DFT results

According to MGGAC, a Bi substitutional on Te (BiTe) (site 1 of 5) in ordered Mg$_{0.25}$Cd$_{0.5}$Zn$_{0.25}$Te (space group C2) (substitution level 1/16) has a theoretical widest DOS gap near the Fermi level E$_{F}$ of 2.161 eV and a theoretical energy of the lowest unoccupied state relative to the highest occupied state of 0.000 eV.
According to LDA, Bi substituting for Ge (site 1 of 2) in Ge (space group P43212) (1 in 48) has a theoretical widest DOS gap near the Fermi level E$_{F}$ of 0.244 eV and a theoretical energy of the lowest unoccupied state relative to the highest occupied state of 0.000 eV.
According to LDA, a neutral F vacancy in K2IrF6 (space group P-3m1) (27-atom cell) has a theoretical widest DOS gap near the Fermi level E$_{F}$ of 2.049 eV and a theoretical energy of the lowest unoccupied state relative to the highest occupied state of 0.000 eV.
According to HSE06, a S substitutional on O (SO) (site 1 of 3) in MgLa$_{2}$HfO$_{6}$ (space group P2$_{1}$/c) (substitution level 1/24) has a theoretical widest DOS gap near the Fermi level E$_{F}$ of 5.389 eV and a theoretical energy of the lowest unoccupied state relative to the highest occupied state of 5.389 eV.
According to HSE06, neutral interstitial O (O$_\text{i}$) in CdZn$_{6}$Se$_{7}$ (space group R3m) (supercell size: 42 atoms) has a theoretical widest DOS gap near the Fermi level E$_{F}$ of 1.937 eV and a theoretical energy of the lowest unoccupied state relative to the highest occupied state of 1.937 eV.
At the HSE06 level, Mg substituting for Sc in ScIn2N3 (space group P-3m1) (1 in 4) (remark: doubtful: the moment doesn't fit the electron count, so bands are partly filled on this k-mesh) shows a theoretical widest DOS gap near the Fermi level E$_{F}$ of 2.061 eV, a theoretical energy of the lowest unoccupied state relative to the highest occupied state of 0.000 eV, a net spin magnetic moment per cell of 0.502 μ_B and a largest single-site spin moment (m$_{max}$) of 0.089 μ_B.
According to HSE06, In$_{3}$Ga$_{3}$P$_{4}$Sb$_{2}$ (space group Pmm2) has a theoretical widest DOS gap near the Fermi level E$_{F}$ of 0.731 eV and a theoretical energy of the lowest unoccupied state relative to the highest occupied state of 0.731 eV.
At the HSE06 level, a Pt substitutional on Bi (PtBi) in rhombohedral Bi$_{2}$Se$_{3}$ (space group R-3m) (substitution level 1/14) (remark: doubtful: a missing or small moment may come from starting with too little spin, or none) shows a theoretical widest DOS gap near the Fermi level E$_{F}$ of 0.840 eV and a theoretical energy of the lowest unoccupied state relative to the highest occupied state of 0.000 eV. In the lab, undoped Bi2Se3 (tetradymite, R-3m) shows a band gap of 0.27 eV (298 K).
At the HSE06 level, pyrite-type PdN$_{2}$ (remark: doubtful: the k-points may have missed a band edge, or a crossing of bands) shows a theoretical widest DOS gap near the Fermi level E$_{F}$ of 0.901 eV and a theoretical energy of the lowest unoccupied state relative to the highest occupied state of 0.901 eV.
At the DD-r2SCANH level, Na$_{2}$LiCoH$_{6}$ (space group P-3m1) shows a theoretical widest DOS gap near the Fermi level E$_{F}$ of 5.925 eV and a theoretical energy of the lowest unoccupied state relative to the highest occupied state of 5.925 eV.
According to DD-RSH-CAM, ordered CuGaSe$_{1.5}$Te$_{0.5}$ (space group C2) has a theoretical widest DOS gap near the Fermi level E$_{F}$ of 1.633 eV and a theoretical energy of the lowest unoccupied state relative to the highest occupied state of 1.633 eV.
At the HSE06 level, Mg$_{25}$Sn$_{2}$Te$_{27}$ (space group Imm2) (dopant pair: middle) (remark: doubtful) shows a theoretical widest DOS gap near the Fermi level E$_{F}$ of 1.876 eV and a theoretical energy of the lowest unoccupied state relative to the highest occupied state of 1.876 eV.
According to r2SCAN-L, an In substitutional on Sr (InSr) in SrO$_{2}$ (space group Cmcm) (substitution level 1/12) has a theoretical widest DOS gap near the Fermi level E$_{F}$ of 0.690 eV and a theoretical energy of the lowest unoccupied state relative to the highest occupied state of 0.690 eV.
At the r2SCAN+D3(BJ)-ATM level, CuGaW$_{2}$O$_{8}$ (space group C2/c) shows a theoretical widest DOS gap near the Fermi level E$_{F}$ of 0.882 eV and a theoretical energy of the lowest unoccupied state relative to the highest occupied state of 0.882 eV.
According to B3LYP, Sr9Sn3O2 (space group P-3m1) has a theoretical widest DOS gap near the Fermi level E$_{F}$ of 0.825 eV and a theoretical energy of the lowest unoccupied state relative to the highest occupied state of 0.825 eV.
At the DD-RSH-CAM level, a B substitutional on C (BC) (site 3 of 3) in AgC$_{4}$N$_{3}$ (space group Ima2) (substitution level 1/32) shows a theoretical widest DOS gap near the Fermi level E$_{F}$ of 3.938 eV, a theoretical energy of the lowest unoccupied state relative to the highest occupied state of 2.172 eV, a net spin magnetic moment per cell of 1 μ_B and a largest single-site spin moment (m$_{max}$) of 0.242 μ_B.
According to WC, MgCd2SeTe2 (space group C2) has a theoretical widest DOS gap near the Fermi level E$_{F}$ of 0.362 eV and a theoretical energy of the lowest unoccupied state relative to the highest occupied state of 0.362 eV.
At the DD-RSH-CAM level, Cs$_{2}$NbSeCl$_{5}$ (space group I4mm) shows a theoretical widest DOS gap near the Fermi level E$_{F}$ of 4.088 eV and a theoretical energy of the lowest unoccupied state relative to the highest occupied state of 4.088 eV.
According to rVV10, a neutral Mg interstitial in Mg3CdSn2O6 (space group Pm) (24-atom cell) (remark: doubtful) has a theoretical widest DOS gap near the Fermi level E$_{F}$ of 0.632 eV.
According to HSE06, a Nb substitutional on Zn (NbZn) in InGaZnO$_{4}$ (space group R3m) (substitution level 1/4) (remark: doubtful: the moment doesn't fit the electron count, so bands are partly filled on this k-mesh) has a theoretical widest DOS gap near the Fermi level E$_{F}$ of 2.764 eV, a theoretical energy of the lowest unoccupied state relative to the highest occupied state of 0.000 eV, a net spin magnetic moment per cell of 2.25 μ_B and a largest single-site spin moment (m$_{max}$) of 1.515 μ_B. When undoped InGaZnO4 (phase not stated) is measured, the band gap is 3.4 eV.
At the r2SCAN+SOC level, Sc$_{2}$Ge$_{2}$Se$_{5}$ (space group Cm) shows a theoretical widest DOS gap near the Fermi level E$_{F}$ of 1.022 eV and a theoretical energy of the lowest unoccupied state relative to the highest occupied state of 1.022 eV.
At the DD-RSH-CAM level, a neutral S antisite on the Tl site (STl) in Li$_{2}$ThTl$_{2}$S$_{4}$ (space group C2/m) (supercell size: 36 atoms) shows a theoretical widest DOS gap near the Fermi level E$_{F}$ of 2.144 eV, a theoretical energy of the lowest unoccupied state relative to the highest occupied state of 0.780 eV, a net spin magnetic moment per cell of 1 μ_B and a largest single-site spin moment (m$_{max}$) of 0.229 μ_B.
According to HSE06, S substituting for O in delafossite CuGaO2 (space group R-3m) (5.56% S) has a theoretical widest DOS gap near the Fermi level E$_{F}$ of 2.384 eV and a theoretical energy of the lowest unoccupied state relative to the highest occupied state of 2.384 eV. In the lab, undoped CuGaO2 (R-3m) shows a band gap of 2.55 eV (powder, optical absorption).
According to DSH, LaBiO$_{2}$Te (space group I4mm) has a theoretical widest DOS gap near the Fermi level E$_{F}$ of 1.521 eV and a theoretical energy of the lowest unoccupied state relative to the highest occupied state of 1.521 eV.
At the DD-r2SCANH level, MgGeAs2 (space group I-42d) shows a theoretical widest DOS gap near the Fermi level E$_{F}$ of 1.540 eV and a theoretical energy of the lowest unoccupied state relative to the highest occupied state of 1.540 eV.
According to HSE06, a Sn substitutional on As (SnAs) (next to 4 Ga) in ordered In$_{0.4}$Ga$_{0.6}$As$_{0.4}$Sb$_{0.6}$ (space group Cm) (substitution level 1/6) has a theoretical widest DOS gap near the Fermi level E$_{F}$ of 0.305 eV and a theoretical energy of the lowest unoccupied state relative to the highest occupied state of 0.000 eV.
At the r2SCAN level, YSc$_{2}$N$_{3}$ (space group Cmcm) shows a theoretical widest DOS gap near the Fermi level E$_{F}$ of 0.906 eV and a theoretical energy of the lowest unoccupied state relative to the highest occupied state of 0.906 eV.
According to HSE06, a Mg substitutional on Ga (MgGa) (next to 3 As and 1 P) in Ga$_{2}$AlPAs$_{2}$ (space group C2) (substitution level 1/12) has a theoretical widest DOS gap near the Fermi level E$_{F}$ of 1.990 eV and a theoretical energy of the lowest unoccupied state relative to the highest occupied state of 0.000 eV.
According to r2SCANh, MnN$_{4}$H$_{8}$Cl$_{2}$ (space group C2/m) has a theoretical widest DOS gap near the Fermi level E$_{F}$ of 4.405 eV, a theoretical energy of the lowest unoccupied state relative to the highest occupied state of 4.405 eV and a largest single-site spin moment (m$_{max}$) of 4.498 μ_B.
According to HSE06+D3(BJ), a Hg substitutional on In (HgIn) in InAt$_{3}$ (space group C2/m) (substitution level 1/8) has a theoretical widest DOS gap near the Fermi level E$_{F}$ of 1.367 eV and a theoretical energy of the lowest unoccupied state relative to the highest occupied state of 0.000 eV.
At the mTASK level, Cd$_{3}$Hg$_{4}$STe$_{6}$ (space group Cm) shows a theoretical widest DOS gap near the Fermi level E$_{F}$ of 0.621 eV and a theoretical energy of the lowest unoccupied state relative to the highest occupied state of 0.621 eV.
At the HISS level, a neutral Cl vacancy (VCl) in SrClBr (space group P4/nmm) (supercell size: 24 atoms) shows a theoretical widest DOS gap near the Fermi level E$_{F}$ of 3.985 eV, a theoretical energy of the lowest unoccupied state relative to the highest occupied state of 0.981 eV, a net spin magnetic moment per cell of 1 μ_B and a largest single-site spin moment (m$_{max}$) of 0.031 μ_B.